Simulation summary

LDA run on rutile GeO2 in No. 136 finished: V/N = 9.2 Å³ per atom [experiment: volume = 9.23 Å³/atom (diffraction)]
PET-OMAD-S (machine-learned potential) run on ordered AlP0.5Sb0.5 in No. 156 finished: V/N = 24.5 Å³ per atom
PBE run on Ga4P3N in No. 215 finished: V/N = 18.3 Å³ per atom
MACE-MPA-0 (machine-learned potential) run on In2Al2As2SbP in P1 finished: V/N = 26.9 Å³ per atom
PBE run on TiIrAl in No. 156 finished: V/N = 15.4 Å³ per atom
PET-OMat-S (machine-learned potential) run on Co2B in No. 140, (001) biaxial strain, ε = +1.5% finished: V/N = 8.8 Å³ per atom [experiment: unstrained Co2B (I4/mcm): volume = 8.85 Å³/atom (diffraction)]
PBE run on RbCd2BO3F2 in No. 155 finished: V/N = 21.7 Å³ per atom
PBEsol run on ordered Cd0.5Zn0.5S in No. 156 finished: V/N = 21.9 Å³ per atom
GFN1-xTB (tight binding) run on ordered Sn0.1Si0.4Ge0.5 in No. 44 finished: V/N = 23.9 Å³ per atom
PBEsol run on RbBr in No. 216 finished: V/N = 55.9 Å³ per atom [experiment: RbBr (Fm-3m): volume = 40.65 Å³/atom (diffraction)]
PBEsol run on NaMo6Se8 in No. 148, (10-10) biaxial strain, ε = +2% finished: V/N = 20.6 Å³ per atom [experiment: unstrained NaMo6Se8 (R-3): volume = 20.66 Å³/atom (300 K, diffraction)]
PET-OMAD-S+D3(BJ) (machine-learned potential) run on GeTi3O8 in No. 71 finished: V/N = 10.0 Å³ per atom
PBE run on V2W3C in No. 213 finished: V/N = 13.5 Å³ per atom
rigid-ion Morse (force field) run on ordered Li2Mg0.5Zn0.5Si0.5Ge0.5O4 in No. 6, under an applied pressure of 1.5 GPa finished: V/N = 10.5 Å³ per atom
PBE run on Ga2Ir in No. 123 finished: V/N = 17.9 Å³ per atom [experiment: Ga2Ir (Cmcm): volume = 15.32 Å³/atom (diffraction)]
PET-MAD-S 1.6 (machine-learned potential) run on L12 LaSn3 in Pm-3m finished: V/N = 27.2 Å³ per atom [experiment: volume = 27.17 Å³/atom (diffraction)]
SevenNet-l3i5+D3(BJ) (machine-learned potential) run on ordered In0.5Ga0.5Te in No. 187 finished: V/N = 32.5 Å³ per atom
LDA run on Cu2SBr2 in No. 47 finished: V/N = 22.4 Å³ per atom
AM05 run on ordered LaSb0.25As0.75 in No. 221 finished: V/N = 30.1 Å³ per atom
SevenNet-0 (machine-learned potential) run on Ca2Al3As3 in P4mm finished: V/N = 21.2 Å³ per atom
rigid-ion Morse (force field) run on Ba2SnTiO6 in No. 225, uniaxially strained by -1% along [001] finished: V/N = 13.4 Å³ per atom
non-SCC DFTB (tight binding) run on SiO2 in C2221 finished: V/N = 13.9 Å³ per atom [experiment: volume = 15.08 Å³/atom (diffraction)]
PBEsol run on ordered Ga0.5Al0.5As0.5Sb0.5 in No. 25, (001) biaxial strain, ε = -3% finished: V/N = 25.0 Å³ per atom
LDA run on CaLaScO4 in No. 107 finished: V/N = 13.9 Å³ per atom
PBE run on zinc-blende CdTe in F-43m, -1.6% uniaxial strain along [001] finished: V/N = 35.7 Å³ per atom [experiment: unstrained CdTe (F-43m): volume = 34.01 Å³/atom (diffraction)]
r²SCAN+D3(BJ) run on NbW3S8 in No. 8, uniaxially strained by -3% along [010] finished: V/N = 17.7 Å³ per atom
PBEsol run on Ti2SiGe in Pmmm, at 10 GPa finished: V/N = 13.9 Å³ per atom
LDA run on ordered Hg0.5Cd0.5S in No. 186 finished: V/N = 24.6 Å³ per atom
ADP (force field) run on face-centered cubic Nb finished: V/N = 17.3 Å³ per atom [experiment: Nb (Im-3m): volume = 18.07 Å³/atom (diffraction)]
PBE+D3(BJ) run on α-GaPO4 in No. 152 finished: V/N = 12.8 Å³ per atom [experiment: volume = 12.60 Å³/atom (173 K, diffraction)]
rev-vdW-DF2 run on Li2Ga in P-62m finished: V/N = 16.5 Å³ per atom [experiment: Li2Ga (Cmcm): volume = 15.83 Å³/atom (diffraction)]
PBE+D3(BJ) run on TaWS2Se2 in No. 156, under an applied pressure of 6 GPa finished: V/N = 17.7 Å³ per atom